Calculated properties

GGA-PBEsol predicts that YTiSi in #129 (remark: without LO-TO splitting) has a top optical phonon of 302 cm⁻¹.
r²SCAN gives PdCoO2 delafossite (+1.6% biaxial strain in the (10-10) plane, other dimensions held) (remark: without LO-TO splitting) a top optical phonon of 674 cm⁻¹. As measured, unstrained PdCoO2 (delafossite, R-3m) has a highest zone-centre phonon of 730 cm⁻¹ (single crystal).
GGA-PBEsol predicts that LaTiNi2Zn in #119 (remark: without LO-TO splitting) has a top optical phonon of 228 cm⁻¹.
rVV10 predicts that L12 Pt3Ag in #221 (-1.6% uniaxial strain along [001]) (remark: without LO-TO splitting) has a top optical phonon of 192 cm⁻¹.
SevenNet-0 (machine-learned potential) predicts that LaRhP in #194 (remark: without LO-TO splitting) has a top optical phonon of 254 cm⁻¹.
HSE predicts that ordered In0.25Ga0.5Al0.25Sb in #12 (remark: without LO-TO splitting) has a top optical phonon of 224 cm⁻¹.
PET-OMAD-S (machine-learned potential) predicts that ordered Sn0.2Ge0.1Si0.7 in #44 (remark: without LO-TO splitting) has a top optical phonon of 463 cm⁻¹.
LDA predicts that CdI2-type PdTe2 (remark: without LO-TO splitting) has a top optical phonon of 190 cm⁻¹.
PET-MAD-S 1.6 (machine-learned potential) predicts that Ti4Ta4CrMo in P-1 (-3.6% biaxial strain in the (001) plane) (remark: without LO-TO splitting) has a top optical phonon of 271 cm⁻¹.
MACE-MPA-0 (machine-learned potential) predicts that Li2GaBSe4 in #82 (remark: without LO-TO splitting) has a top optical phonon of 522 cm⁻¹.
GGA-PBEsol gives AlBiO3 in #12 (+2% biaxial strain in the (001) plane) (remark: without LO-TO splitting) a top optical phonon of 631 cm⁻¹.
PET-OMAD-S (machine-learned potential) gives CuAlSnSe4 in #82 (+1% biaxial strain in the (001) plane) (remark: without LO-TO splitting) a top optical phonon of 340 cm⁻¹.
r²SCAN gives CaYZn4 in #71 (remark: without LO-TO splitting) a top optical phonon of 209 cm⁻¹.
GGA-PBEsol predicts that FeB-type MnB (+2% biaxial strain in the (100) plane, other dimensions held) (remark: without LO-TO splitting) has a top optical phonon of 728 cm⁻¹.
r²SCAN gives Hg2Cd4SeTe5 in #156 (remark: without LO-TO splitting) a top optical phonon of 165 cm⁻¹.
GGA-PBEsol predicts that ordered Sr0.5Ba0.5S0.5Se0.5 in #160 (remark: without LO-TO splitting) has a top optical phonon of 198 cm⁻¹.
GGA-PBEsol predicts that LuScAl4S8 in #12 (on the lattice of LuScIn4S8) (remark: without LO-TO splitting) has a top optical phonon of 292 cm⁻¹.
GGA-PBEsol gives ordered Mg0.4Hg0.6Se0.6Te0.4 in #160 (remark: without LO-TO splitting) a top optical phonon of 300 cm⁻¹.
PET-OMat-S (machine-learned potential) predicts that LaPdBi2 in #129 (remark: without LO-TO splitting) has a top optical phonon of 125 cm⁻¹.
MACE-MPA-0 (machine-learned potential) gives LaIrCu in #74 (remark: without LO-TO splitting) a top optical phonon of 207 cm⁻¹.
GGA-PBEsol predicts that Ga2AlNAs2 in #119 (remark: without LO-TO splitting) has a top optical phonon of 456 cm⁻¹.
r²SCAN gives Sr2Fe2OS2F2 in #139 (remark: without LO-TO splitting) a top optical phonon of 516 cm⁻¹.
r²SCAN gives ordered In0.25Ga0.75N in #38 (remark: without LO-TO splitting) a top optical phonon of 688 cm⁻¹.
GGA-PBEsol gives LiZnNO4 in #82 (remark: without LO-TO splitting) a top optical phonon of 912 cm⁻¹.
r²SCAN gives Pd3Zn in #221 (remark: without LO-TO splitting) a top optical phonon of 221 cm⁻¹.
r²SCAN gives CdTe (+1% uniaxial strain along [001]) (remark: without LO-TO splitting) a top optical phonon of 137 cm⁻¹. As measured, unstrained CdTe (F-43m) has a highest zone-centre phonon of 141 cm⁻¹ (Raman scattering).
GGA-PBEsol gives Cu2Ga in #164 (remark: without LO-TO splitting) a top optical phonon of 223 cm⁻¹.
r²SCAN gives BeZn3S4 in #215 (+1.6% uniaxial strain along [001]) (remark: without LO-TO splitting) a top optical phonon of 487 cm⁻¹.
GGA-PBEsol gives SrCa2Te3 in P-3m1 (remark: without LO-TO splitting) a top optical phonon of 216 cm⁻¹.
GGA-PBEsol predicts that Y2AsTe in #160 (remark: without LO-TO splitting) has a top optical phonon of 218 cm⁻¹.
r²SCAN gives rutile-type MgH2 (remark: without LO-TO splitting) a top optical phonon of 1533 cm⁻¹.
PET-OMat-S (machine-learned potential) predicts that Zr2Ni2AlSb in #122 (remark: without LO-TO splitting) has a top optical phonon of 310 cm⁻¹.